DFT results

- Ag8 Se6 Sn1 [Pmn2_1], +1.5% biaxial strain in the (001) plane: PET-MAD-S 1.6 (machine-learned potential) volume per atom 23.6 A^3/atom [experimental value: unstrained Ag8 Se6 Sn1 (Pmn21): volume 22.80 Å³/atom (diffraction)]
- Cd2Co3O5 [I-4m2]: PET-OMat-S (machine-learned potential) K0 112 GPa
- Pt2PdNiSi4 [Pm]: MACE-MPA-0 (machine-learned potential) enthalpy of formation -0.59 eV/atom
- Mn3PtN [R-3m]: PBEsol total magnetic moment per atom 0.00 μB/atom